## Ba2GaNbO6 (#225)
r²SCAN+D3(BJ)-ATM results
volume: 13.0 Å³ per atom

## Ga (#63), at a pressure of 12 GPa
HSE06 results
remark: doubtful: it relaxed to a cell whose proportions differ from the given one's by over 8%
volume: 15.9 Å³ per atom
expt.: Ga (Cmcm) at ambient pressure: volume = 18.68 Å³/atom (257 K, diffraction)